Simulation summary

DFT (LDA) predicts that RbNaLiAsCl6 (space group R3) (remark: doubtful) has a hole effective mass (harmonic mean over directions) of 4.687 m_e.
SCAN+rVV10 predicts that YTaIr<sub>2</sub>Sb<sub>2</sub> (space group Pmn2<sub>1</sub>, #31) (remark: doubtful: it includes the strain energy of another functional's geometry) has a ΔE<sub>f</sub> of -0.9 eV/atom.
r2SCAN+rVV10 predicts that SnPtTe<sub>2</sub>S<sub>2</sub> (space group P-1, #2) has an electron effective mass m* of 0.52 m_e.
r2SCAN+D3(BJ) predicts that the zinc(II) selenide (101) surface (space group P4<sub>2</sub>/mnm, #136) (10.4 Å thick layer) has an ionization energy of 6.0 eV. When ZnSe (F-43m) is measured, the ionisation energy is 6.7 eV (approximate).
DFT (LDA) predicts that a neutral N vacancy in GaAl<sub>4</sub>NAs<sub>4</sub> (space group Cm, #8) (50 atoms/cell) (remark: doubtful: the moment doesn't fit the electron count, so bands are partly filled on this k-mesh) has a total magnetic moment per cell of 0.803 μB and a largest local spin magnetic moment μ<sub>spin</sub> of 0.041 μB.
DFT (LDA) predicts that the Hf<sub>4</sub>FeSi (101) surface (space group P4/mcc, #124) (4.1 Å thick layer) (remark: doubtful: it includes the strain energy of another functional's geometry) has a γ<sub>surf</sub> of 2.4 J m⁻².
PET-OMat-S (machine-learned potential) gives a neutral Zr vacancy in Zr<sub>3</sub>Co<sub>2</sub>Cu<sub>3</sub> (space group P31m, #157) (24-atom host supercell, chemical potentials taken from the elemental phases) a defect formation enthalpy ΔH<sub>f</sub> of 3.4 eV.
r2SCAN-L gives MgV<sub>2</sub>O<sub>4</sub> (space group I4<sub>1</sub>/amd, #141) a largest local spin magnetic moment μ<sub>spin</sub> of 1.695 μB. In the lab, it shows an ordered moment of 0.7 μB (for V, neutron diffraction).